epsilon-Cu3Sn (Pmmn, #59), +1.6% biaxial strain in the (001) plane | hybrid DFT (HSE06) | volume 14.6 Å³/atom [experiment: unstrained Cu3Sn (Pmmn): volume 14.05 Å³/atom (diffraction)]
Sr2BiSbO6 (R-3, #148) | hybrid DFT (HSE06) | calculated band gap 3.34 eV
Cd2ZnSe3 (Cc) | DFT (r2SCAN) | highest zone-centre vibration of the computed cell 207.2 cm⁻¹
K2MgC2O6 (R-3m, #166) | DFT (r2SCAN) | lowest optical phonon at the zone centre (negative if imaginary) 83.80 cm⁻¹